Calculated properties

crystal; space group; functional; volume [Å³ per atom]; observed
Na2NiZnO4; P2/m, no. 10; r2SCAN+rVV10; 9.9; -
wurtzite BAs; P63mc; GFN1-xTB (tight binding); 13.1; BAs (F-43m): volume = 13.63 Å³/atom (diffraction)